Computed values

| Compound | Space group | System | measured | Functional | Result |
|---|---|---|---|---|---|
| CsIBr | I4/mmm, tetragonal | - | - | r²SCANh | magnetic moment 0.0 μB/atom |
| AgAlSi2P4 | I-42m | - | - | hybrid DFT (HSE06) | calculated least direct gap 1.41 eV |
| double perovskite WMgBa$_2$O$_6$ | Fm$\bar{3}$m, cubic | - | - | hybrid DFT (HSE06) | calculated least direct gap 4.39 eV |
| BeV2O6 | P-1 | - | - | DFT (r2SCAN) | formation energy -2.6 eV/atom |
| Pt$_2$C$_2$O$_2$Cl$_3$ | P1, triclinic | NM calculation | - | r²SCAN+D4 | volume 20 Å³/atom |
| vacancy-ordered double perovskite SnCs$_2$Cl$_6$ | - | - | volume 30.77 Å³/atom (diffraction) | HSEsol | volume 31 Å³/atom |
| Ba5Bi2O9Br2 | R32 | - | - | DFT-PBEsol | magnetic moment 0.0 μB/atom |
| W$_2$NbCsSe$_6$ | P$\bar{6}$2m, hexagonal | - | - | r²SCAN+rVV10 | formation energy -0.9 eV/atom |